Computed values

HSEsol gives ICl (P2$_1$/c, #14) a magnetization M of 0.00 μB per atom. r²SCAN predicts that the cobalt hydride Co$_8$H (Cmmm, #65) has a calculated bandgap of 0.00 eV. r²SCAN gives NaBi2VO6 (P21) a shear modulus G of 24 GPa and a Young's modulus (Y) of 63 GPa. r2SCAN+rVV10 gives MnCr2O8 (P-3) (remark: the magnetic order is undecided) a magnetization M of 0.27 μB per atom. r2SCAN+rVV10 gives the thallium silver cadmium sulfide TlAgCd$_2$S$_4$ (Pc, #7) a calculated bandgap of 0.52 eV. the Bethe-Salpeter equation (on r2SCAN's bands) gives ordered NaTa$_{0.5}$Nb$_{0.5}$O$_3$ (R3, #146) (gap: HSE06) a Bethe-Salpeter binding energy E$_b$ of the first singlet exciton of 1.635 eV, a first bright exciton energy above S$_1$ of 132 meV, a first bright exciton's total oscillator strength of 0.65 per nm³, an oscillator strength of the first bright exciton along its strongest polarization direction of 1.0 per nm³ and a singlet–triplet energy gap ΔE$_{ST}$ of 228.9 meV. a constant relaxation time in r2SCAN with spin-orbit coupling predicts that SrB$_2$C$_6$ (P6/mmm, #191) (temperature: 300, doping: 20) has a Seebeck coefficient at 300 K and an electron concentration of 10²⁰ cm⁻³ in the constant relaxation time approximation of -5 μV/K and a thermopower at 300 K for hole doping of 10²⁰ cm⁻³ within the constant scattering time approximation of 8 μV/K. r²SCAN predicts that the Rb-Mn-Co-In compound RbMn$_3$Co$_2$In$_6$ (P6/mmm, #191) has a highest magnetic moment on any atom of 3.86 μB, a saturation magnetization of 0.00 T, an abs(P(E$_F$)) of 0.0 % and a magnetic energy difference ΔE = E$_{other}$ − E$_{FM}$ (lowest-energy other order) of -29 meV per magnetic atom. the Wannier-Mott model (on r2SCAN's masses and permittivity) predicts that BaZrN2 (P4/nmm) has a calculated exciton binding energy included in the optical gap of 0.06 eV. r2SCAN+U gives CrRhTeO$_6$ (P$\bar{4}$2$_1$m, #113) a magnetization M of 0.00 μB per atom. PBE0 gives the cadmium zirconium fluoride CdZrF$_6$ (Fm$\bar{3}$m, #225) a volume of 19.1 Å³/atom. r2SCAN+U gives the sodium vanadium oxide NaV$_2$O$_4$ (Pmmn, #59) (remark: the magnetic order is undecided) a highest magnetic moment on any atom of 1.37 μB, a saturation magnetization of 0.42 T and a magnetic energy difference ΔE = E$_{other}$ − E$_{FM}$ (lowest-energy other order) of 0.0 meV per magnetic atom. r²SCAN gives the Fe-Rh-Ir-Al compound Fe$_2$RhIrAl (I4mm, #107) a volume of 13.2 Å³/atom. r2SCANh gives LaCuOSe (P4/nmm, #129) a ΔE$_f$ of -2.29 eV per atom. r²SCAN gives BeTi(PO$_4$)$_2$ (C2, #5) a volume of 13.9 Å³/atom. r2SCAN+D4 gives GaHCl$_2$ (C2/c, #15) a calculated bandgap of 5.36 eV. r²SCAN gives W2FeNiB2 (Pmn21) a shear modulus G of 183 GPa and a Young's modulus (Y) of 459 GPa. r2SCAN+U predicts that Sr2CoO4 (P21) has a crystallographic density D$_x$ of 4.29 g/cm3 and a signed distance to the hull of all other phases (positive above) of 80 meV per atom. r²SCAN gives ilmenite NaBiO$_3$ a volume of 14.3 Å³/atom. As measured, NaBiO3 (R-3) has a volume of 14.30 Å³/atom (diffraction). r²SCAN predicts that Ba2Fe3NiAs4 (Ibam) has a volume of 21.0 Å³/atom. r²SCAN predicts that SrAcVTcO$_6$ (P2$_1$/m, #11) has a highest magnetic moment on any atom of 1.45 μB, a saturation magnetization of 0.09 T and a magnetic energy difference ΔE = E$_{other}$ − E$_{FM}$ (lowest-energy other order) of -247 meV per magnetic atom. r²SCAN predicts that the scandium rhodium telluride Sc$_6$RhTe$_2$ (P$\bar{6}$2m, #189) has a magnetization M of 0.11 μB per atom. PBE force theorem, mean field predicts that the iron technetium fluoride FeTcF$_7$ (P$\bar{1}$, #2) (transition: Néel) has a MFA Néel temperature from force-theorem J$_{ij}$ of 674 K. GW (G0W0@r2SCAN) gives gamma-Mg$_2$SiO$_4$ a calculated bandgap of 8.65 eV. When Mg2SiO4 (forsterite, Pnma) is measured, the band gap is 7.8 eV.